DFT results

With HSE06, we obtain for wurtzite-derived Mg₂PN₃ ((100) biaxial strain, ε = +2.4%) a calculated band gap of 4.84 eV. In the lab, unstrained Mg2PN3 (Cmc21) shows an optical gap of 5.0 eV (at an unstated temperature, by diffuse reflectance spectroscopy).
With HSE03, we obtain for Y₂W (space group I4/mmm) a density of states within about 0.2 eV of the Fermi level of 1.357 states/eV per atom and a mean Fermi velocity of 3.446 10⁵ m/s.
With CHGNet 0.3.0 (machine-learned potential), we obtain for Sr₂NiTaO₆ (space group Fm-3m) a lowest optical phonon at the zone centre (negative if imaginary) of -66.79 cm⁻¹.
With PBEsol, we obtain for Rh₄Cu₂In₂BC (space group I4/mmm) (shear strain of +6.75% between the [110] and [001] directions) a density of states within about 0.2 eV of the Fermi level of 0.325 states/eV per atom, an energy relative to the unstrained cell of 5.911 meV/atom and a shear stress of 2.337 GPa.
With PBEsol, we obtain for CsSmO₂ (space group R-3m) (same cell size and shape as RbSmO₂) a mean distance to the nearest neighbour of 2.483 Å and a mean distance from the Cs site to its 6 nearest neighbours of 2.951 Å.
Calculations on ZnN₆ (space group C2) with r2SCAN yield a volume of 13.9 Å³/atom.
With HSE06, we obtain for BaSr2CdSb2O (space group I4mm) (remark: doubtful: it includes the strain energy of another functional's geometry) an energy of formation of -1.33 eV/atom.
With HSE03, we obtain for Mn2Co2Pd2GaAl (space group P-4m2) a calculated band gap of 0.00 eV.
Calculations on OsBi6O12 (space group R-3) with CHGNet 0.3.0 (machine-learned potential) yield a bulk modulus of 75 GPa.
With PBEsol, we obtain for ordered Sn₀.₂₅Ge₀.₁₂₅Si₀.₆₂₅ (space group Ima2) a longitudinal speed of sound in a polycrystal of 5.733 km/s, a transverse speed of sound in a polycrystal of 3.326 km/s and an elastic Debye temperature of 382.8 K.
Calculations on BaSr₃O₃ (space group Ima2) with PBEsol+D3 (remark: doubtful) yield a hole mass (harmonic mean over directions) of 1.143 m_e.
Calculations on NdAlSi₂ (space group P-3m1) with PBEsol yield a volume of 20.0 Å³/atom.